1. GeAs₄Se₈ [F-43m, #216]: r²SCAN+rVV10 volume 25 Å³ per atom
2. Ta₂Sr₄O₉ [P6₃/m, #176]: r2SCAN meta-GGA volume 16 Å³ per atom
3. BiPtTe [P213]: r²SCAN+rVV10 volume 25 Å³ per atom
4. Ga₂Al₄O₁₀ [Pnnm, #58]: r2SCAN meta-GGA volume 12 Å³ per atom
5. ScLaGeO₅ [C2/c, #15]: r2SCAN meta-GGA volume 14 Å³ per atom
6. SrMo₂O₁₆P₄ [P2₁/c, #14]: r²SCAN+U volume 13 Å³ per atom
7. HgMg₃Se₄ [Pmn2₁, #31]: r²SCAN+rVV10 volume 27 Å³ per atom
8. BiLa₃O₇ [Cmcm, #63]: r2SCAN meta-GGA volume 16 Å³ per atom
9. Al₃La₄O₁₀ [I4/mmm, #139]: r2SCAN meta-GGA volume 12 Å³ per atom
10. BiRuO4 [C2/c]: r2SCAN meta-GGA volume 12 Å³ per atom
11. Fe₂Cs₃Cl₉ [P-3m1, #164]: r²SCAN+U+rVV10 volume 28 Å³ per atom; vs observed: Fe2Cs3Cl9 (P63/mmc): volume = 28.79 Å³/atom (diffraction)
12. Hf₂Y₂O₅S₂ [I4/mmm, #139]: r2SCAN meta-GGA volume 16 Å³ per atom